Compound & Space group & Case & lab value & Theory & Remark & Result \\
\hline
Cu2O & Pn-3m & (111) surface, 7.4 Å film & - & PBE & - & average nearest-neighbour interatomic distance 1.869 Å; geometric slab thickness excluding atomic radii 6.300 Å; shortest nearest-neighbor distance 1.850 Å \\
AlO$_{4}$V(100) surface & I$\bar{4}$m2, #119 & 3.7-Å-thick slab & - & PET-OMat-S (machine-learned potential) & - & surface energy 0.33 J m-2 \\
rhombohedral Br$_{3}$Cr & - & - & a = 6.26, c = 18.2 Å (BiI3 type, rhombohedral, hexagonal axes), density = 4.75 g/cm³ (X-ray) & rev-vdW-DF2 & - & a 6.322 Å; lattice parameter c 18.22 Å; mass density 4.610 g/cm^3; average nearest-neighbour interatomic distance 2.503 Å; average interlayer spacing 6.073 Å \\
Be$_{3}$CdS$_{3}$Se(11$\bar{2}$0) surface & R3m, #160 & 9.0-Å-thick slab & - & r2SCAN & - & calculated energy band gap 2.24 eV \\
AlAsInSb & R3m, #160 & - & - & LDA & doubtful: it includes the strain energy of another functional's geometry & E$_{form}$ -0.15 eV/atom \\
HfO$_{4}$V(010) surface & Pc, #7 & 14.8-Å-thick slab & - & PBE & - & average nearest-neighbour interatomic distance 1.883 Å; geometric slab thickness excluding atomic radii 14.35 Å; shortest nearest-neighbor distance 1.731 Å \\
Ga$_{2}$Y & P6/mmm, #191 & - & volume = 21.10 Å³/atom (diffraction) & PBE & - & average volume per atom 21.3 Å³ per atom \\
AlN$_{4}$Sc$_{2}$Y(010) surface & C2/m, #12 & 8.0-Å-thick slab & - & PBE & - & electron affinity 2.42 eV \\
BiLiO$_{6}$Ti$_{2}$ & Pm, #6 & - & - & HSE06 & - & calculated largest energy gap near the Fermi level 4.251 eV; calculated electronic gap between occupied and empty levels 4.251 eV \\
Rh$_{2}$Th(10$\bar{1}$0) surface & P6$_{3}$/mmc, #194 & 4.0-Å-thick slab & - & r2SCAN & - & N(E) within ~0.2 eV of E$_{F}$ 0.966 states/eV per atom \\
GaIn$_{3}$Sb$_{4}$ & Pmm2, #25 & - & - & PBEsol & - & average volume per atom 33.1 Å³ per atom \\
Ga$_{4}$PSb$_{3}$ & Cm, #8 & - & - & PBE & doubtful: it includes the strain energy of another functional's geometry & E$_{form}$ -0.17 eV/atom \\
ε-GaTe & P-6m2 & Zn substituting for Ga (site 1 of 2), 1 in 16 & - & PBE+D3(BJ) & - & a 4.095 Å; lattice parameter c 16.20 Å; mean dopant–neighbour distance over the 4 closest atoms 2.574 Å; volume change per atom -1.254 % \\
Nb3Al8 & C2/m & - & - & PBE & - & a 9.517 Å; length of lattice vector b 3.829 Å; lattice parameter c 10.04 Å; mass density 4.608 g/cm^3; average nearest-neighbour interatomic distance 2.723 Å; angle β between the conventional lattice vectors a and c 102.9 ° \\
marcasite-type FeSe2 & Pnnm & (100) surface, 7.0 Å film & - & PBE & doubtful & E$_{vac}$ − E$_{F}$ 4.49 eV \\
GeN$_{4}$Si$_{2}$(010) surface & P2$_{1}$/m, #11 & 5.9-Å-thick slab & - & PBEsol & doubtful: it includes the strain energy of another functional's geometry & surface energy 2.56 J m-2 \\